Calculated properties

Ni2AuSn (space group I4/mmm) by PET-OMat-S (machine-learned potential) -> atomic volume 14.8 Å3/atom
corundum-type indium(III) oxide by SevenNet-l3i5 (machine-learned potential) -> atomic volume 13.3 Å3/atom; vs experiment: volume 12.61 Å³/atom (diffraction)
Ni-Pt-Cu compound Ni3PtCu12 (space group Im-3m) by EAM (force field) -> atomic volume 11.6 Å3/atom
TmSb (space group Fm-3m) by TM -> atomic volume 28.9 Å3/atom; vs experiment: volume 28.14 Å³/atom (diffraction)